Computed values

crystal & symmetry & case & theory & remark & result & experimental value \\
\hline
Cd2SSe & I41/amd & - & HSE & - & calculated direct gap E_g,dir 1.506 eV & - \\
tetragonal WFeIr2 & P4/mmm, tetragonal & neutral tungsten vacancy (V_W), simulation box of 32 atoms & GGA-PBEsol & - & near-Fermi-level density of states (DOS, window half-width ≈ 0.4 eV) 0.825 states/eV per atom; spin polarisation of the electronic states near the Fermi level -22.63 %; total spin moment per cell 5.834 μB; largest single-site spin moment (m_max) 1.523 μB & - \\
orthorhombic Ag2CuSn & Pmmn, orthorhombic & - & GGA-PBEsol & - & atomic volume 16.8 Å^3/atom & - \\
Cd3SnTe4 & Pm-3m & - & HSE & - & near-Fermi-level density of states (DOS, window half-width ≈ 0.4 eV) 0.149 states/eV per atom & - \\
U2PN2 & P-3m1 & - & HSE & - & near-Fermi-level density of states (DOS, window half-width ≈ 0.2 eV) 0.260 states/eV per atom; spin polarisation of the electronic states near the Fermi level 99.80 %; largest single-site spin moment (m_max) 1.208 μB & ordered moment = 1.7 μB (for U, 4 K, neutron diffraction) \\
rhombohedral CsMgH3 & R-3m, rhombohedral & sodium replacing magnesium (Na_Mg) (site 1 of 2), with 8.33% sodium & GGA-PBEsol & doubtful & total spin moment per cell 0.357 μB; largest single-site spin moment (m_max) 0.017 μB & - \\
wolframite-type gallium orthotantalate & P2/c, monoclinic & (001) surface, film 12.4 angstroms in thickness & GGA-PBEsol & - & VBM depth below vacuum 6.91 eV & - \\
Cu3Au-type PdCu3 & - & lithium replacing copper (Li_Cu), with 4.17% lithium & rev-vdW-DF2 & - & near-Fermi-level density of states (DOS, window half-width ≈ 0.4 eV) 0.390 states/eV per atom & - \\
KNO2 & P21/c & (001) surface, 6.7 Å film & DFT-LDA & - & VBM depth below vacuum 5.17 eV & - \\
monoclinic ordered Mg0.4Cd0.4Zn0.2S & Cm, monoclinic & silver replacing zinc (Ag_Zn), sublattice concentration 1/5 & DFT-LDA & doubtful: the moment doesn't fit the electron count, so bands are partly filled on this k-mesh & calculated widest band gap in the vicinity of the Fermi level 1.605 eV; calculated HOMO-LUMO gap 0.000 eV & - \\
TaRuFeAl & F-43m & (110) surface, 8.5 Å film & r²SCAN & - & mean distance to the closest neighbouring atom 2.549 angstrom; film thickness (nucleus to nucleus) 6.601 angstrom; separation of the closest pair of atoms 2.509 angstrom & - \\
hexagonal FrScSe2 & P6_3/mmc, hexagonal & (11-20) surface, film 10.0 angstroms in thickness & N12-SX & - & calculated band gap 2.37 eV & - \\